Simulation summary

With r²SCAN, we obtain for TaVWSi6 in Fmm2 a density of states within about 0.2 eV of the Fermi energy of 0.284 states/eV per atom.

Calculations on IrRhCdIn in F-43m with PBEsol yield a density of states within about 0.2 eV of the Fermi energy of 0.339 states/eV per atom, a mean carrier speed at the Fermi energy of 6.888 10⁵ m/s, a Hill shear modulus of 70.70 GPa, a Young's modulus E in the Hill approximation of 188.2 GPa, an elastic stiffness coefficient c11 of 237.0 GPa and an elastic stiffness coefficient c12 of 159.8 GPa.

With SCAN, we obtain for ScPtAgIn in F-43m a density of states within about 0.2 eV of the Fermi energy of 0.449 states/eV per atom and a mean carrier speed at the Fermi energy of 6.270 10⁵ m/s.

With BLYP, we obtain for LaRuCoAs2 in I-4m2 a density of states within about 0.2 eV of the Fermi energy of 0.657 states/eV per atom.

Calculations on Ru5Pt in P-6m2 with OFR2 yield a density of states within about 0.2 eV of the Fermi energy of 0.918 states/eV per atom.

Calculations on AlB2-type MgB2 in P6/mmm with PBEsol yield a density of states within about 0.2 eV of the Fermi energy of 0.233 states/eV per atom, a mean carrier speed at the Fermi energy of 8.424 10⁵ m/s, a free-carrier plasma energy averaged over all directions of 7.115 eV, a Drude plasma frequency for light polarized in the basal plane of 7.266 eV, an intraband plasma frequency ω_p (E ∥ c) of 6.804 eV and a bulk resistivity × MFP, directional mean of 8.967 10⁻¹⁶ Ω m². Experiment gives MgB2 (P6/mmm) a plasma energy of 6.3 eV (roughly, along c, from the spectral weight below 1.7 eV, at room temperature, by ellipsometry and reflectivity, on a single crystal) and a plasma energy of 6.3 eV (in the basal plane, 295 K, ellipsometry and reflectivity).

With PBEsol, we obtain for GaInSb2Te6 in Imm2 a density of states within about 0.2 eV of the Fermi energy of 0.447 states/eV per atom, a Hill shear modulus of 12.35 GPa, a Young's modulus E in the Hill approximation of 34.27 GPa, a VRH Poisson's ratio of 0.387, a speed of sound (longitudinal, polycrystalline) of 3.152 km s⁻¹ and a v_t (polycrystal) of 1.353 km s⁻¹.

Calculations on ZrAl2Ga in I4/mmm with PBEsol yield a density of states within about 0.2 eV of the Fermi energy of 0.310 states/eV per atom, a mean carrier speed at the Fermi energy of 6.672 10⁵ m/s, a Hill shear modulus of 83.65 GPa, a Young's modulus E in the Hill approximation of 200.3 GPa, an elastic stiffness coefficient c11 of 193.9 GPa and an elastic stiffness coefficient c12 of 107.2 GPa.

Calculations on TiP-type ZrAs (+3.6% shear strain between [11-20] and [0001]) with rev-vdW-DF2 yield a density of states within about 0.2 eV of the Fermi energy of 0.323 states/eV per atom, a strain-induced change in total energy of 9.500 meV per atom and a shear stress σ_s of 4.147 GPa.

Calculations on SrZrPd2 in P4/mmm (-1.5% biaxial strain in the (001) plane, other dimensions held) with MN12-SX yield a density of states within about 0.2 eV of the Fermi energy of 0.527 states/eV per atom.

Calculations on InBiS in P21/m with LDA yield a density of states within about 0.2 eV of the Fermi energy of 0.160 states/eV per atom.

Calculations on BaAgZn2Ga in Imm2 (at 1 GPa) with HSE06 yield a density of states within about 0.2 eV of the Fermi energy of 0.358 states/eV per atom.

Calculations on RuPt3 in I4/mmm (on the lattice of RuIr3) with PBEsol yield a density of states within about 0.2 eV of the Fermi energy of 1.201 states/eV per atom, a mean carrier speed at the Fermi energy of 3.967 10⁵ m/s, a free-carrier plasma energy averaged over all directions of 6.806 eV, a Drude plasma frequency for light polarized in the basal plane of 7.456 eV, an intraband plasma frequency ω_p (E ∥ c) of 5.271 eV and a bulk resistivity × MFP, directional mean of 5.494 10⁻¹⁶ Ω m².

With LDA, we obtain for ScSbFe2O6 in R3 (remark: not the ground state) a density of states within about 0.2 eV of the Fermi energy of 0.659 states/eV per atom, a spin polarisation in the vicinity of the Fermi level of -99.94 % and a largest local magnetic moment (spin contribution) of 3.761 μ_B.

With PBEsol+D3(BJ), we obtain for BaMgZnGa2 in I-4m2 a density of states within about 0.2 eV of the Fermi energy of 0.451 states/eV per atom.

With PBEsol, we obtain for NaSe in Immm a density of states within about 0.2 eV of the Fermi energy of 0.345 states/eV per atom and a mean carrier speed at the Fermi energy of 6.532 10⁵ m/s.